When orthorhombic Ba1 Co2 Rh2 Sn4 Sr1 (Imma) is calculated with HISS, the calculated VBM–CBM gap is 0.00 eV.
When Ba2HgAsBi (Cmc21) is calculated with r²SCAN, the calculated VBM–CBM gap is 0.00 eV.
We ran r²SCAN on trigonal Al3 Pt1 Ti1 (P3m1) and found that its calculated VBM–CBM gap is 0.00 eV.
We ran LDA on tetragonal Ni4 Sb2 Y1 (P42/mnm) and found that its calculated VBM–CBM gap is 0.00 eV.
When the (001) surface of tetragonal P1 Sc1 Ti1 (P4/nmm) (14.1-Å-thick slab) is calculated with PBEsol+DMFT, the calculated VBM–CBM gap is 0.00 eV.
We ran r²SCAN on tetragonal Cu1 F1 S1 Sr1 (P4/nmm) and found that its calculated VBM–CBM gap is 2.04 eV. Experimentally, it has a band gap of 3.1 eV.
We ran HSE03 on a (110) thin film of Bi2 Ga1 In1 (ca. 13 Å thick, in the ordered crystal's own setting, outermost Bi sites occupied by Sb) and found that its calculated VBM–CBM gap is 0.00 eV.
When the (11-20) surface of rhombohedral SrGe2 (strontium digermanide) (R-3m) (8.2-Å-thick slab) is calculated with LAK (remark: doubtful: the gap is so narrow that the bands may be crossed or inverted), the calculated VBM–CBM gap is 0.05 eV.
When the (001) surface of tetragonal Ag2 Cu7 (I4/mmm) (15.2-Å-thick slab) is calculated with HSE06, the calculated VBM–CBM gap is 0.00 eV.
When Ti2NbSi6 (C222) is calculated with LDA, the calculated VBM–CBM gap is 0.00 eV.
We ran HSE06 on the (010) surface of orthorhombic Co2 Fe3 Mn1 (Cmmm) (11.9-Å-thick slab) and found that its calculated VBM–CBM gap is 0.00 eV.
When MgCuInTe3 (Cm) is calculated with HSE06, the calculated VBM–CBM gap is 1.42 eV.
We ran HISS on the (001) surface of orthorhombic Ag2SeO4 (silver(I) selenate) (Fddd) (12.5-Å-thick slab) and found that its calculated VBM–CBM gap is 3.47 eV.
We ran HSE06 on the (11-20) surface of rhombohedral NiTe (nickel monotelluride) (R3m) (15.5-Å-thick slab) and found that its calculated VBM–CBM gap is 0.00 eV.
When the (100) surface of tetragonal La1 Ni1 O4 Sr1 (I4mm) (5.7-Å-thick slab) is calculated with PBEsol, the calculated VBM–CBM gap is 0.00 eV.
We ran PBEsol on the (001) surface of tetragonal Ge1 Hf1 V1 (P4/nmm) (14.4-Å-thick slab) and found that its calculated VBM–CBM gap is 0.00 eV.